First-principles data

DFT-PBEsol run on IrCoNi2Al4 in Pmm2, orthorhombic finished: lattice parameter along the a axis = 2.876 Å, unit cell dimension b = 4.112 Å, unit-cell edge length c = 8.210 Å, crystallographic density Dx = 8.150 g cm⁻³, average nearest-neighbour interatomic distance = 2.474 Å, average bond length from Ir to its 8 closest atoms = 2.537 Å
DFT-r2SCAN run on Si7Ge4Sn3 in Cm, monoclinic finished: lattice parameter along the a axis = 17.73 Å, unit cell dimension b = 4.061 Å, unit-cell edge length c = 9.946 Å
r2SCAN+rVV10 run on orthorhombic germanium(II) sulfide, Sb substituting for Ge, 1 in 16 finished: lattice parameter along the a axis = 10.81 Å, unit cell dimension b = 3.610 Å, unit-cell edge length c = 4.332 Å, ⟨d⟩ from the doped site to its 3 NNs = 2.606 Å, atomic volume change ΔΩ/Ω0 = -0.280 %
DFT-PBEsol run on Pb3SnS3Se in Cm, monoclinic finished: lattice parameter along the a axis = 7.240 Å, unit cell dimension b = 4.180 Å, unit-cell edge length c = 27.41 Å
DFT-r2SCAN run on BaCaPtAl in R3m, rhombohedral, K substituting for Ba, 1 in 7 finished: lattice parameter along the a axis = 4.336 Å, unit-cell edge length c = 24.82 Å, ⟨d⟩ from the doped site to its 6 NNs = 3.601 Å, atomic volume change ΔΩ/Ω0 = -0.290 %
DFT-r2SCAN run on chalcopyrite AgGaS2 in I-42d, In substituting for Ga, 1 in 8 finished: lattice parameter along the a axis = 5.772 Å, unit-cell edge length c = 10.51 Å, ⟨d⟩ from the doped site to its 4 NNs = 2.464 Å, atomic volume change ΔΩ/Ω0 = 1.709 %
DFT-r2SCAN run on La12Y3In in P4/mmm finished: lattice parameter along the a axis = 5.177 Å, unit-cell edge length c = 21.09 Å
DFT-PBEsol run on PuTe2 in P4/nmm finished: lattice parameter along the a axis = 4.364 Å, unit-cell edge length c = 8.720 Å, crystallographic density Dx = 9.986 g cm⁻³, average nearest-neighbour interatomic distance = 3.141 Å, minimum interatomic distance = 3.086 Å
DFT-PBEsol run on zircon-type gadolinium orthovanadate, Se substituting for O, 1 in 24 finished: lattice parameter along the a axis = 7.264 Å, unit-cell edge length c = 6.331 Å, average distance from the dopant site to its nearest neighbor = 2.185 Å, atomic volume change ΔΩ/Ω0 = 2.748 %
DFT-r2SCAN run on indium(III) arsenide, Re substituting for In, 12.5% Re finished: lattice parameter along the a axis = 6.054 Å, ⟨d⟩ from the doped site to its 4 NNs = 2.426 Å
DFT-r2SCAN run on Ag3Te2 in P2, monoclinic, Li substituting for Ag (10-fold site), 1 in 18 finished: lattice parameter along the a axis = 4.295 Å, unit cell dimension b = 6.675 Å, unit-cell edge length c = 4.361 Å, ⟨d⟩ from the doped site to its 10 NNs = 2.983 Å, atomic volume change ΔΩ/Ω0 = -0.314 %
DFT-r2SCAN run on TiNb3C2P2 in P3m1, trigonal, Se substituting for P (next to 3 Nb and 3 Ti), 1 in 8 finished: lattice parameter along the a axis = 3.286 Å, unit-cell edge length c = 11.53 Å, ⟨d⟩ from the doped site to its 6 NNs = 2.614 Å, atomic volume change ΔΩ/Ω0 = 0.800 %
r2SCAN+D3(BJ) run on ZrSe5 in Cmcm, orthorhombic finished: lattice parameter along the a axis = 3.704 Å, unit cell dimension b = 13.77 Å, unit-cell edge length c = 12.34 Å, crystallographic density Dx = 5.133 g cm⁻³, average nearest-neighbour interatomic distance = 2.542 Å, mean interlayer d-spacing = 6.883 Å
DFT-r2SCAN run on TiAgZn6 in P4/mmm, Sc substituting for Ti, 1 in 4 finished: lattice parameter along the a axis = 4.095 Å, unit-cell edge length c = 7.109 Å, ⟨d⟩ from the doped site to its 12 NNs = 2.816 Å, atomic volume change ΔΩ/Ω0 = 1.337 %
DFT-r2SCAN run on LaY3Sc4O12 in Pm, monoclinic, Lu substituting for Sc (site 2 of 2), 1 in 8 finished: lattice parameter along the a axis = 5.501 Å, unit cell dimension b = 8.001 Å, unit-cell edge length c = 5.763 Å, ⟨d⟩ from the doped site to its 6 NNs = 2.179 Å, atomic volume change ΔΩ/Ω0 = 1.214 %
DFT-r2SCAN run on CaZn2Al2 in I4/mmm, tetragonal finished: lattice parameter along the a axis = 4.109 Å, unit-cell edge length c = 11.25 Å, crystallographic density Dx = 3.932 g cm⁻³, average nearest-neighbour interatomic distance = 2.651 Å, minimum interatomic distance = 2.456 Å [experiment: a = 4.127, c = 11.671 Å]
DFT-r2SCAN run on UReB3 in P6_3/mmc, hexagonal, Hf substituting for U, 1 in 6 finished: lattice parameter along the a axis = 5.048 Å, unit-cell edge length c = 5.075 Å, ⟨d⟩ from the doped site to its 12 NNs = 2.627 Å, atomic volume change ΔΩ/Ω0 = -0.928 %
DFT-r2SCAN run on Zr3FeSi3 in C2/m, monoclinic, Mn substituting for Fe, 1 in 6 finished: lattice parameter along the a axis = 9.910 Å, unit cell dimension b = 3.866 Å, unit-cell edge length c = 12.89 Å, ⟨d⟩ from the doped site to its 4 NNs = 2.309 Å, atomic volume change ΔΩ/Ω0 = 0.210 %
DFT-r2SCAN run on Nb2V3Fe in R-3m, rhombohedral, Os substituting for Fe, 1 in 4 finished: lattice parameter along the a axis = 5.036 Å, unit-cell edge length c = 12.03 Å, ⟨d⟩ from the doped site to its 6 NNs = 2.537 Å, atomic volume change ΔΩ/Ω0 = 1.403 %
DFT-HSE06 run on weberite-type MgAg2GaF7, O substituting for F (next to 1 Ga), 1 in 28 finished: lattice parameter along the a axis = 7.306 Å, unit cell dimension b = 10.32 Å, unit-cell edge length c = 7.643 Å, average distance from the dopant site to its nearest neighbor = 1.955 Å, atomic volume change ΔΩ/Ω0 = -1.318 %
DFT-PBEsol run on ytterbium orthochromite in Pnma, orthorhombic, F substituting for O (5-fold site), 1 in 24 finished: lattice parameter along the a axis = 5.536 Å, unit cell dimension b = 7.397 Å, unit-cell edge length c = 5.126 Å, ⟨d⟩ from the doped site to its 2 NNs = 2.090 Å, atomic volume change ΔΩ/Ω0 = 0.906 %
DFT-PBEsol run on Hf2Co2Zn, (010) thin film, about 10 Å thick (on the ordered crystal's own axes) finished: lattice parameter along the a axis = 3.983 Å, unit cell dimension b = 7.317 Å, average nearest-neighbour interatomic distance = 2.385 Å, thickness t measured between outermost atomic centres = 9.494 Å
DFT-r2SCAN run on KScRu2O6 in Imm2, orthorhombic finished: lattice parameter along the a axis = 5.575 Å, unit cell dimension b = 7.579 Å, unit-cell edge length c = 5.374 Å, crystallographic density Dx = 5.590 g cm⁻³, average nearest-neighbour interatomic distance = 2.024 Å, minimum interatomic distance = 1.924 Å
DFT-r2SCAN run on NbMo5Pt2 in P-4m2, tetragonal finished: lattice parameter along the a axis = 5.011 Å, unit-cell edge length c = 5.025 Å
DFT-r2SCAN run on Sc2SiS in Cmcm finished: lattice parameter along the a axis = 3.814 Å, unit cell dimension b = 20.31 Å, unit-cell edge length c = 3.696 Å
DFT-r2SCAN run on Sc6Zn5Si in Cmmm finished: lattice parameter along the a axis = 4.689 Å, unit cell dimension b = 14.12 Å, unit-cell edge length c = 6.615 Å, crystallographic density Dx = 4.737 g cm⁻³, average nearest-neighbour interatomic distance = 2.822 Å, minimum interatomic distance = 2.788 Å
DFT-HSE06 run on lutetium vanadate in C2/c, monoclinic, Se substituting for vanadium, 1 in 4 finished: lattice parameter along the a axis = 4.997 Å, unit-cell edge length c = 11.05 Å, ⟨d⟩ from the doped site to its 4 NNs = 1.759 Å, atomic volume change ΔΩ/Ω0 = 1.001 %
DFT-r2SCAN run on W2C in P-31m, Pb substituting for W, 1 in 18 finished: lattice parameter along the a axis = 5.268 Å, unit-cell edge length c = 4.801 Å, ⟨d⟩ from the doped site to its 3 NNs = 2.425 Å, atomic volume change ΔΩ/Ω0 = 2.877 %
DFT-r2SCAN run on YScB4 in P6/mmm, hexagonal, Zr substituting for Y, 1 in 9 finished: lattice parameter along the a axis = 3.208 Å, unit-cell edge length c = 7.378 Å, ⟨d⟩ from the doped site to its 12 NNs = 2.658 Å, atomic volume change ΔΩ/Ω0 = -0.906 %
DFT-r2SCAN run on CsGaSe2 in C2, monoclinic finished: lattice parameter along the a axis = 13.09 Å, unit cell dimension b = 7.631 Å, unit-cell edge length c = 6.284 Å
DFT-r2SCAN run on LaY2Ni9 in C2/m finished: lattice parameter along the a axis = 8.619 Å, unit cell dimension b = 4.972 Å, unit-cell edge length c = 8.573 Å
DFT-r2SCAN run on Ba4N2FBr in R-3m, O substituting for N, 1 in 8 finished: lattice parameter along the a axis = 4.050 Å, unit-cell edge length c = 43.44 Å, ⟨d⟩ from the doped site to its 6 NNs = 2.785 Å, atomic volume change ΔΩ/Ω0 = -1.151 %